Computed values

We ran HSE06 on PtIrI6Br in P312 and found that its calculated least direct gap is 1.33 eV, its calculated band gap with spin-orbit coupling is 0.88 eV and its calculated least direct gap with spin-orbit coupling is 1.21 eV.
When C6H4CuN2O10 in C2/c is calculated with r2SCAN+rVV10, the volume is 9.6 Å³/atom. Experimentally, C6H4CuN2O10 (C2/c) has a volume of 10.21 Å³/atom (293 K, diffraction).
When tin ditelluride in P6$_3$mc is calculated with r2SCAN+rVV10, the resistivity times mean free path along worst axis is 55.7 ×10⁻¹⁶ Ω m².
We ran r2SCAN on Zr$_2$TiNiPd$_3$As$_4$ in Pm and found that its plasma frequency is 0.83 eV, its rms Fermi velocity is 2.08 ×10⁵ m/s, its resistivity times mean free path is 159 ×10⁻¹⁶ Ω m², its lowest plasma frequency is 0.61 eV, its highest plasma frequency is 0.97 eV and its resistivity times mean free path along best axis is 114 ×10⁻¹⁶ Ω m².
When hafnium diphosphate in Pnnm is calculated with r2SCAN, the formation energy is -2.87 eV/atom.
We ran r2SCAN on SrAgAu$_4$ in F-43m and found that its plasma frequency is 4.68 eV, its rms Fermi velocity is 7.86 ×10⁵ m/s and its resistivity times mean free path is 18.8 ×10⁻¹⁶ Ω m².
When Ag$_2$CuPS$_4$ in I-4 is calculated with r2SCAN, the bulk over shear modulus is 4.87, the longitudinal sound speed is 4.32 km/s, the transverse sound speed is 1.73 km/s, the mean sound speed is 1.96 km/s, the Debye temperature is 216 K and the minimum lattice thermal conductivity is 0.59 W/(m K).
When MgGa$_2$SiN$_4$ in I-42m is calculated with r2SCAN, the bulk over shear modulus is 1.74, the longitudinal sound speed is 8.54 km/s, the transverse sound speed is 4.87 km/s, the mean sound speed is 5.41 km/s, the Debye temperature is 725 K and the minimum lattice thermal conductivity is 2.1 W/(m K).
We ran r2SCAN on Sr$_2$RuTaO$_6$ in C2/m and found that its density is 7.30 g/cm³.
When V$_2$Se$_9$ in C2/c is calculated with r2SCAN+rVV10 shifted to the HSE06 gap, the refractive index at long wavelengths is 3.01, the electronic permittivity is 9.06, the refractive index at 589 nm is 3.67, the birefringence at long wavelengths is 0.536, the birefringence at 589 nm is 1.240 and the onset of direct absorption at 1 per μm is 1.81 eV.
We ran r2SCAN+rVV10 on RhIrSb$_6$ in C2/m and found that its states at Fermi level with spin-orbit coupling is 0.001 per eV per atom.
When La4IrPtAg2 in P2/m is calculated with r2SCAN, the mean Bader basin volume (La) is 24.0 Å³, the mean Bader basin volume (Ir) is 33.2 Å³, the mean Bader basin volume (Pt) is 33.7 Å³ and the mean Bader basin volume (Ag) is 35.2 Å³.
When Y5Ag2Ga2 in Cmce is calculated with r2SCAN, the colour CIELAB (L*) is 77, the colour CIELAB (a*) is 0.00, the colour CIELAB (b*) is 7 and the colour CIELAB (C*) is 7.
We ran r2SCAN+rVV10 on Rb$_3$K$_3$Se$_4$S$_2$ in P-62m and found that its electron mass (in the ab plane) is 2.0 m_e and its electron mass (along c) is 0.16 m_e.
We ran r2SCAN+rVV10 on Tl$_2$Np$_2$TiS$_6$ in C2/m and found that its site moments (Np) is 3.46 μB and its site moments (Ti) is 0.38 μB.
We ran r2SCAN on Ta2Ru3Si2 in R3m and found that its electron density of states mass is 0.67 m_e, its effective density of conduction states at 300 K is 1.4e+19 per cm³, its distance to the next conduction band is 0.92 eV, its hole mass is 0.57 m_e, its hole density of states mass is 1.5 m_e and its effective density of valence states at 300 K is 4.7e+19 per cm³.
We ran r2SCAN+rVV10 on ordered Rb$_{0.5}$Na$_{0.5}$PuBr$_4$ in P2/m and found that its volume is 36.0 Å³/atom.
We ran r2SCAN+U+rVV10 shifted to the HSE06 gap on Mn$_2$PdO$_6$ in P-31m and found that its refractive index at 589 nm (across c) is 3.02 and its refractive index at 589 nm (along c) is 2.30.
When ZrMnCu$_4$ in F-43m is calculated with r2SCAN, the electrons per atom (filled shells, Zr 4d) is 3.4, the band centre from the Fermi level (filled shells, Zr 4d) is -2.50 eV, the electrons per atom (filled shells, Mn 3d) is 5.4, the band centre from the Fermi level (filled shells, Mn 3d) is -3.48 eV, the electrons per atom (filled shells, Cu 3d) is 9.7 and the band centre from the Fermi level (filled shells, Cu 3d) is -3.33 eV.
When the 155Gd Mössbauer spectrum of GdFe2B2 in I4/mmm is calculated with r2SCAN, the isomer shift against a source in SmPd3 (Gd) is 0.40 mm/s, the quadrupole coupling (Gd) is -7.49 mm/s, the field gradient Vzz (Gd) is -17.0 ×10²¹ V/m² and the field gradient's asymmetry (Gd) is 0.00.
When C10H10CuN6O6 in P-1 is calculated with r2SCAN+rVV10, the electrons per atom (filled shells, N 2p) is 3.0, the band centre from the valence band top (filled shells, N 2p) is -5.43 eV, the electrons per atom (filled shells, H 1s) is 0.7 and the band centre from the valence band top (filled shells, H 1s) is -5.55 eV.
When Ti$_5$VPt$_2$ in P-4m2 is calculated with r2SCAN with spin–orbit coupling, the orbital moments (spins along c, V) is -0.047 μB and the orbital moments (spins along a, V) is -0.017 μB.
When Cs$_3$Y$_3$PuO$_8$ in R-3m is calculated with r2SCAN, the magnetic moment is 0.27 μB/atom.
We ran r2SCAN+rVV10 on ZrBi$_2$ in C2/m and found that its mean Bader charge (Zr) is 1.32 e and its mean Bader charge (Bi) is -0.66 e.
We ran r2SCAN+rVV10 on LiBa3N in P63/mmc and found that its quadrupole coupling size (Ba) is 76.4 MHz, its highest NQR line (Ba) is 39.9 MHz, its field gradient Vzz (N) is -1.15 ×10²¹ V/m², its field gradient's asymmetry (N) is 0.00, its quadrupole coupling size (N) is 0.566 MHz and its highest NQR line (N) is 0.425 MHz.
When Ba$_2$YZrO$_6$ in Fm-3m is calculated with r2SCAN, the formation energy is -3.27 eV/atom.
When La$_6$TaO$_{12}$ in R-3 is calculated with r2SCAN, the mean Bader charge (La) is 2.14 e, the mean Bader charge (Ta) is 3.01 e and the mean Bader charge (O) is -1.32 e.
When GdBO3 in C2/c is calculated with HSE06, the calculated least direct gap is 7.01 eV.
When Sc$_6$PN$_2$S$_3$ in C2/m is calculated with r2SCAN, the unscreened plasma energy of free electrons is 2.92 eV, the least unscreened plasma energy over polarisations is 2.61 eV, the lowest plasmon is 19.16 eV, the sunlight absorbed by an opaque piece is 58 %, the daylight through a 10 nm film is 64 % and the width of hyperbolic range is 0.32 eV.
We ran r2SCAN on ordered Sr$_{0.5}$Ca$_{0.5}$Ag in P4/mmm and found that its absorption of a small sphere in water (400 to 700 nm) is 37 μm²/μm³ and its absorption of a small sphere in water (700 to 1350 nm) is 12 μm²/μm³.
We ran r2SCAN+rVV10 on AgNiTe$_4$ in P2/m and found that its electrons per atom (filled shells, Ag 4d) is 9.8, its band centre from the Fermi level (filled shells, Ag 4d) is -4.99 eV, its electrons per atom (filled shells, Ni 3d) is 8.8, its band centre from the Fermi level (filled shells, Ni 3d) is -2.42 eV, its electrons per atom (filled shells, Te 5s) is 1.9 and its band centre from the Fermi level (filled shells, Te 5s) is -11.62 eV.
When NaHgNpBr$_6$ in P312 is calculated with r2SCAN+U, the field gradient Vzz (Na) is 0.062 ×10²¹ V/m², the field gradient's asymmetry (Na) is 0.36, the quadrupole coupling size (Na) is 0.156 MHz, the highest NQR line (Na) is 0.080 MHz, the field gradient Vzz (Br) is 22.9 ×10²¹ V/m² and the field gradient's asymmetry (Br) is 0.52.